| Crystal | Symmetry | System | Method | Remark | Result | lab value |
|---|---|---|---|---|---|---|
| chalcostibite CuSbS2 | Pnma | -0.5% biaxial strain in the (001) plane | PBEsol | - | V/N 19.9 Å³ per atom | unstrained CuSbS2 (Pnma): volume = 20.69 Å³/atom (diffraction) |
| BIn2Ir2 | Immm, no. 71 | at 1.5 GPa | r2SCAN | - | unit-cell parameter a 3.306 Å; b 5.584 Å; lattice parameter c 8.560 Å; crystallographic density D_x 13.13 g cm⁻³; average nearest-neighbor distance 2.398 Å; minimum first-shell distance around Ir 2.118 Å | - |
| CsCl-type CoSi | - | - | rSCAN | doubtful: the average over energy may be far from the value at the Fermi level itself, and can even change the other way | N(E) within ~0.2 eV of E_F 0.459 states/eV per atom; mean magnitude of the group velocity on the Fermi surface 3.079 10⁵ m/s; spin polarization near the Fermi level -58.92 % | - |
| TaW3Mo4 | Pmmm | - | LAK | - | N(E) within ~0.2 eV of E_F 0.456 states/eV per atom | - |
| AuCuNb2V | I4mm, no. 107 | - | PBEsol | doubtful: it relaxed to a cell whose proportions differ from the given one's by over 8% | N(E) within ~0.4 eV of E_F 0.700 states/eV per atom; alloy formation enthalpy from the I4/mmm parent compounds Nb2VAu2 and Nb2VCu2 -20.02 meV/atom | - |
| ordered Cd0.5Zn0.5Te | Pmm2, no. 25 | +2% biaxial strain in the (001) plane | PET-OMat-S (machine-learned potential) | - | min. optical phonon freq. at Γ (imag. as negative) 29.37 cm⁻¹ | - |
| HfP2Sc | I4_1/amd, no. 141 | - | PBEsol | - | formation energy from the elements -1.48 eV atom⁻¹ | - |
| Na2BrCl | P4/nmm | 2 + 2 superlattice | AM05 | - | theoretical band-gap energy 4.47 eV | - |
| Mg2PdSi2 | P4/mbm, no. 127 | - | mBEEF | - | formation energy from the elements -0.36 eV atom⁻¹ | - |
| F6SbTl | R-3m, no. 166 | +4.5% shear strain between [1-100] and [11-20] | LDA | - | theoretical band-gap energy 4.18 eV | - |
| Cd2Zn3S2Se3 | Imm2 | +1.5% biaxial strain in the (001) plane | LDA | - | theoretical minimum direct band gap 0.768 eV | - |
| wurtzite OZn | P6_3mc, no. 186 | - | PBEsol on HSE06 bands with spin–orbit coupling | - | electron mobility (directional average, 300 K) 356.3 cm² V⁻¹ s⁻¹; μ_e in the basal plane at room temperature 384.2 cm² V⁻¹ s⁻¹; μ_e,∥c (300 K) 300.4 cm² V⁻¹ s⁻¹ | electron mobility = 205 cm²/(V s) (298 K, Hall mobility), electron mobility = 150 cm²/(V s) (wurtzite, single crystal, in the basal plane, 300 K, Hall mobility), electron mobility = 170 cm²/(V s) (wurtzite, single crystal, along c, 300 K, Hall mobility) |
| BaBi2Hf | R-3m, no. 166 | - | HSE06 | - | theoretical band-gap energy 0.00 eV | - |
| AlCdInSe3Te | P1, no. 1 | +3.6% uniaxial strain along [100], other dimensions held | PBEsol | - | theoretical band-gap energy 1.18 eV | - |
| GeNO2Sc | Imma, no. 74 | - | r2SCAN | - | min. optical phonon freq. at Γ (imag. as negative) -220.9 cm⁻¹ | - |
| cubic spinel GeO4Zn2 | Fd-3m, no. 227 | - | PBEsol | - | mean high-frequency relative permittivity 4.679; n_∞ (orientational average) 2.163; n_e − n_o 0.000 | GeO4Zn2 (hexagonal, R-3): refractive index = 1.802 (at 589 nm, along c) |